Calculated properties

At the r2SCAN+rVV10 level, Nd2Zr2O7 (Fd-3m) shows a volume of 13.8 Å³/atom. Measurements on Nd2Zr2O7 (Fd-3m) find a volume of 13.86 Å³/atom (diffraction).